MnP-type nickel monosilicide (space group Pnma, no. 62) by PBEsol → mean atomic volume 11.8 Å^3/atom [lab value: volume 12.15 Å³/atom (diffraction)]
ordered Hg0.5Zn0.5Se (space group R3m, no. 160), (0001)-plane biaxial strain: +1% by PET-OMat-S (machine-learned potential) → mean atomic volume 27.4 Å^3/atom